Formula	Space group	System	Theory	Remark	Result	observed
monoclinic La2OC2N4	C2/c	-	r²SCAN+rVV10	-	energy above competing phases -18 meV/atom; cohesive energy 6.62 eV/atom	-
Tl2CuF4	Cmce	-	r2SCAN	the magnetic order is undecided	net magnetic moment 0.14 μB/atom	-
monoclinic Mo2RbBr4Cl3	P2/c	-	r²SCAN+rVV10	-	largest atomic moment 1.68 μB; magnetisation 0.00 T	-
Ca2CoO4	Cmce	-	r²SCAN+U	the magnetic order is undecided	net magnetic moment 0.14 μB/atom	-
BaHfSe3	Pnma	-	HSE06	-	calculated band gap 1.07 eV	-
BaGdScO4	Cmcm	-	r2SCAN	-	formation energy -3.57 eV/atom	-
monoclinic NiFeO5As	C2/c	element: Ni	PBEsol+U+V (U and V by linear response)	-	largest moment of an atom by PBEsol+U+V 3.91 μB	-
tetragonal AlCdLaO4	I4mm	-	r2SCAN	-	net magnetic moment 0.00 μB/atom	-
CaBe2N2	Pnma	-	r2SCAN	-	shear modulus 67 GPa; Young's modulus 158 GPa	-
V5Co2B12	Immm	-	r2SCAN	-	formation energy -0.68 eV/atom	-
Hf3Te2	I4/mmm	-	r²SCAN+D4	-	volume 25.2 Å³/atom	-
YAB (YAl3(BO3)4)	R32	-	DD-r²SCANH with spin-orbit coupling	-	excess of the least direct gap over the band gap by DD-r2SCANH 0.04 eV	-
monoclinic ordered BeI1.5Br0.5	C2	-	r²SCAN+rVV10	-	volume 30.5 Å³/atom	-
BiCrF8	C2/c	-	r²SCAN+U	the magnetic order is undecided	largest atomic moment 2.42 μB; magnetisation 0.19 T; lead of parallel spins over the best other order 0.0 meV per magnetic atom	-
monoclinic Ba2CsBr5	P21/c	-	HSEsol	-	net magnetic moment 0.00 μB/atom	-
hexagonal BeEu2Si3	P6/mmm	-	r2SCAN	-	bulk modulus 72 GPa	-
rhombohedral BiSiSe3	R-3	-	r²SCAN+rVV10	-	calculated least direct gap 1.04 eV	-
PbMg2I6	P-31m	-	HSE06+D3	-	calculated least direct gap 3.53 eV; density 5.28 g/cm³; energy above competing phases 54 meV/atom	-
rhombohedral V3Li2F8	R-3m	-	r²SCAN+rVV10	-	net magnetic moment 0.00 μB/atom	-
K4Mn2SiAs4	I-42m	-	r²SCAN+rVV10	-	calculated band gap 1.23 eV	-
tetragonal NbO2	P42/mnm	-	r2SCAN	-	volume 11.8 Å³/atom	NbO2 (I41/a): volume = 11.71 Å³/atom (diffraction)
rhombohedral In3Ni4MnLi2	R3m	-	r2SCAN	-	largest atomic moment 3.82 μB; magnetisation 0.41 T; size of the spin polarisation at Fermi level 9 %; lead of parallel spins over the best other order 12 meV per magnetic atom	-
orthorhombic Tc2PbCaO6	Pmn21	-	r2SCAN	-	formation energy -1.95 eV/atom	-
monoclinic ClF	P21/c	-	r²SCAN+rVV10	-	volume 17.7 Å³/atom	-